Formula  Symmetry  System  Theory  Remark  Result  lab value
Co3YB2  P6/mmm, hexagonal  under 10 GPa pressure  PET-OMat-S (machine-learned potential)  -  mean atomic volume 10.4 Å³ per atom  Co3YB2 (P6/mmm) at ambient pressure: volume = 11.11 Å³/atom (diffraction)
Cs6Te2SeS  P3, trigonal  lattice parameters set to Fr6Te2SeS values  DD-PBE0  -  calculated E_gap 3.47 eV  -
CsRb2MnO4  I-4  -  r²SCAN  -  m_e* 1.42 m_e  -
LiSrBi  P4/nmm  -  SCAN  doubtful: it includes the strain energy of another functional's geometry  formation energy from the elements -0.93 eV/atom  -
AgNi2Cu3  P6/mmm  -  AM05  -  mean atomic volume 12.7 Å³ per atom  -
Zr2C  P-3m1, trigonal  -  r²SCAN  -  mean atomic volume 17.5 Å³ per atom  -
Zn2N  Pnnm  on the lattice of Co2N  PBEsol  -  lowest zone-centre optic mode frequency (negative when imaginary) -118.3 cm-1  -
Ba2SH2  I4/mmm, tetragonal  -  PBEsol  -  formation energy from the elements -1.13 eV/atom  -